Mo2RhV3 (P4/mmm, #123), lattice fixed to that of Ta3Mo2Rh; DFT-LDA; density of states within about 0.2 eV of the Fermi energy 0.984 states/eV per atom
Hf3Si2 (P4/mbm, #127), -1% (001) biaxial strain; HSE; density of states within about 0.2 eV of the Fermi energy 0.461 states/eV per atom; strain energy 3.710 meV/atom; direction-averaged in-plane stress σ_ip (positive for tension) -3.384 GPa
Hf2NZn (R-3m, #166); mBEEF; density of states within about 0.2 eV of the Fermi energy 0.378 states/eV per atom; average Fermi velocity 4.583 10⁵ m/s
AlPt2In (Pmm2); BLYP; density of states within about 0.2 eV of the Fermi energy 0.357 states/eV per atom; average Fermi velocity 7.693 10⁵ m/s
In5N4P (R3m, #160); r²SCAN-L; density of states within about 0.2 eV of the Fermi energy 0.068 states/eV per atom
B2LaRu2 (Fddd, #70); GGA-PBEsol; density of states within about 0.2 eV of the Fermi energy 0.432 states/eV per atom; polycrystalline shear modulus in the Voigt-Reuss-Hill approximation 57.64 GPa; modulus of elasticity (Hill average) 156.4 GPa; Hill-averaged Poisson ratio 0.356; polycrystalline longitudinal elastic wave velocity v_l 5.632 km/s; speed of sound (shear waves, polycrystal) 2.660 km/s
Ag2MoTa4W (Amm2, #38); HSE; density of states within about 0.2 eV of the Fermi energy 0.604 states/eV per atom
Rh4Ti (I4/mmm, #139); LAK; density of states within about 0.2 eV of the Fermi energy 1.190 states/eV per atom
GaNiPdZr (F-43m, #216); r²SCAN; density of states within about 0.2 eV of the Fermi energy 0.695 states/eV per atom; average Fermi velocity 3.705 10⁵ m/s
Ge2HfMo2Zr (I4mm, #107); HSE; density of states within about 0.2 eV of the Fermi energy 0.424 states/eV per atom; elastic stiffness constant C11 169.2 GPa; elastic stiffness constant C12 174.4 GPa; elastic stiffness constant C13 140.7 GPa; elastic stiffness constant C33 322.7 GPa; elastic stiffness constant C44 80.26 GPa
In3MgO (Pm-3m, #221); LDA+U+SOC; density of states within about 0.2 eV of the Fermi energy 0.434 states/eV per atom
CaRh2Y (Fm-3m, #225); HSE; density of states within about 0.2 eV of the Fermi energy 0.293 states/eV per atom; average Fermi velocity 9.133 10⁵ m/s
Ti2ZnN (P63/mmc), +2% biaxial strain in the (0001) plane, other dimensions held; r²SCAN+rVV10; density of states within about 0.2 eV of the Fermi energy 0.441 states/eV per atom; strain energy 12.38 meV/atom; direction-averaged in-plane stress σ_ip (positive for tension) 7.543 GPa
Ti2Ni (I4/mmm); MVS; density of states within about 0.2 eV of the Fermi energy 0.711 states/eV per atom; average Fermi velocity 3.642 10⁵ m/s
Ni3Si (Pm-3m), +2% uniaxial strain along [110]; r²SCAN; density of states within about 0.2 eV of the Fermi energy 0.549 states/eV per atom; average Fermi velocity 1.591 10⁵ m/s; strain energy 3.757 meV/atom; uniaxial stress σ (positive in tension) 5.682 GPa
BaSrZn (F-43m, #216); GGA-PBEsol; density of states within about 0.2 eV of the Fermi energy 1.405 states/eV per atom; average Fermi velocity 2.978 10⁵ m/s; polycrystalline shear modulus in the Voigt-Reuss-Hill approximation 6.16 GPa; modulus of elasticity (Hill average) 16.51 GPa; elastic stiffness constant C11 34.81 GPa; elastic stiffness constant C12 8.26 GPa
CaGeIn (P3m1, #156); WC; density of states within about 0.2 eV of the Fermi energy 0.376 states/eV per atom; average Fermi velocity 6.117 10⁵ m/s
CaGa3Zn2 (P6/mmm, #191); HSE; density of states within about 0.2 eV of the Fermi energy 0.313 states/eV per atom
Ge2MgSrZn2 (P-3m1, #164); PBEsol+SOC; density of states within about 0.2 eV of the Fermi energy 0.179 states/eV per atom
Cu3Ir4Pb2 (P-3m1, #164); r²SCAN; density of states within about 0.2 eV of the Fermi energy 0.490 states/eV per atom
Al3Ir2NiTi3 (P-62m, #189); r²SCAN+rVV10; density of states within about 0.2 eV of the Fermi energy 0.231 states/eV per atom
Ag2BaMg (R-3m, #166); HSE03; density of states within about 0.2 eV of the Fermi energy 0.493 states/eV per atom; average Fermi velocity 6.730 10⁵ m/s; polycrystalline shear modulus in the Voigt-Reuss-Hill approximation 15.26 GPa; modulus of elasticity (Hill average) 39.33 GPa; elastic stiffness constant C11 63.04 GPa; elastic stiffness constant C12 27.31 GPa
GeRu6Si2 (P-62m, #189); HSE; density of states within about 0.2 eV of the Fermi energy 0.257 states/eV per atom
As2HfMg (R-3m, #166); GGA-PBEsol; density of states within about 0.2 eV of the Fermi energy 0.195 states/eV per atom; average Fermi velocity 6.282 10⁵ m/s
rock-salt TeZn (Fm-3m, #225); TM; density of states within about 0.2 eV of the Fermi energy 0.486 states/eV per atom; average Fermi velocity 6.359 10⁵ m/s
C2Mo3N3Ta2 (P3m1, #156); r²SCAN; density of states within about 0.2 eV of the Fermi energy 0.197 states/eV per atom
Pt3Ti5 (P4/mmm, #123); HSE; density of states within about 0.2 eV of the Fermi energy 0.588 states/eV per atom
GaNiTi (P-62m, #189), -0.5% (10-10) biaxial strain; vdW-DF-cx; density of states within about 0.2 eV of the Fermi energy 0.670 states/eV per atom
Cu4HgO5 (I4/m, #87); HSE (remark: doubtful: the run may have ended in a false, metastable or unconverged electronic or spin state); density of states within about 0.2 eV of the Fermi energy 0.400 states/eV per atom
Al, ε_[111] = -2.4%, uniaxial; PBEsol+D3; density of states within about 0.2 eV of the Fermi energy 0.374 states/eV per atom; average Fermi velocity 14.86 10⁵ m/s; intraband plasma frequency ω_p (isotropic average) 12.40 eV; basal-plane Drude plasma energy ħω_p 12.56 eV; unscreened plasma frequency along c 12.07 eV; orientationally averaged ρλ figure of merit 5.041 10⁻¹⁶ Ω m² [observed: unstrained Al (Fm-3m): plasma energy = 14.98 eV, plasma energy = 12.5 eV (Drude fit to optical data), plasma energy = 15 eV, product of resistivity and mean free path = 7.6 10⁻¹⁶ Ω m² (single crystal, by Fuchs' model, residual resistivity against thickness)]
Se6SnTaTi (P3m1, #156), -2% (10-10) biaxial strain; r²SCAN+D3(BJ); density of states within about 0.2 eV of the Fermi energy 0.317 states/eV per atom; strain energy 5.316 meV/atom; direction-averaged in-plane stress σ_ip (positive for tension) -1.917 GPa
Hf3VN4 (Pmmm), on the lattice of Hf3TiN4; GGA-PBEsol; density of states within about 0.2 eV of the Fermi energy 0.422 states/eV per atom; spin polarisation in the vicinity of the Fermi level 16.20 %; largest single-site spin moment (m_max) 1.094 μ_B